DFT results

* wurtzite InSb in P63mc, +3.6% biaxial strain in the (11-20) plane: PET-OMAD-S+D3(BJ) (machine-learned potential) (remark: without LO-TO splitting) highest phonon wavenumber at q = 0 (without LO–TO splitting) 172 cm-1 [measured: unstrained InSb (F-43m): highest zone-centre phonon 179.5 cm⁻¹ (300 K, THz-TDS and far-FTIR reflectivity)]